Simulation summary

crystal; space group; system; method; result; experiment
TaLi3SSe3; R3m; -; DD-r2SCANH; calculated smallest direct gap 5.290 eV; -
Ge3Si11; I-4m2; -; HSE06; "calculated smallest direct gap 1.048 eV; hole mass (harmonic mean over directions) 0.208 m_e"; -
Ga2InSc3N6; P3m1; constrained to the Sc3InAl2N6 lattice; evGW0@PBEsol; calculated smallest direct gap 2.147 eV; -
CsAcF4; P4/mmm; -; HSE06; calculated smallest direct gap 8.219 eV; -
ZrBaN2; P4/nmm; -; MS0; calculated smallest direct gap 1.480 eV; smallest direct gap 1.99 eV (298 K, diffuse reflectance)
SnO2; P-3m1; -; HSE06+D3(BJ); calculated smallest direct gap 3.862 eV; SnO2 (tetragonal, P42/mnm): band gap 3.6 eV
Sc2GaAl2N5; R-3m; -; HSE06; "calculated smallest direct gap 2.730 eV; hole mass (harmonic mean over directions) 0.590 m_e"; -
tetragonal VLaO4; -; -; DD-RSH-CAM; calculated smallest direct gap 6.421 eV; -
CaB2SnO6; R-3c; -; PBEsol; calculated smallest direct gap 4.240 eV; -
PbCsBr3; R-3c; under biaxial strain of +3% in the (0001) plane, other dimensions fixed; ωB97X; "calculated smallest direct gap 6.761 eV; energy relative to the unstrained cell 11.45 meV/atom; mean in-plane stress, positive in tension 1.444 GPa"; -
ordered AlP0.6Sb0.4; R3m; -; evGW@r2SCAN; calculated smallest direct gap 1.490 eV; -
BiGaSO6; P312; -; HSE06; calculated smallest direct gap 3.747 eV; -
MgZrF6; Fm-3m; -; HISS; calculated smallest direct gap 10.34 eV; -
alpha-Bi2O3; P2_1/c; under biaxial strain of +1.6% in the (001) plane, other dimensions fixed; r2SCAN+D4; calculated smallest direct gap 3.050 eV; unstrained Bi2O3 (β, tetragonal, P-421c): band gap 2.58 eV
Al5P2AsN2; I-4m2; at 6 GPa; vdW-DF3-opt1; calculated smallest direct gap 1.772 eV; -
L-SbOF; -; -; B1WC; calculated smallest direct gap 4.189 eV; -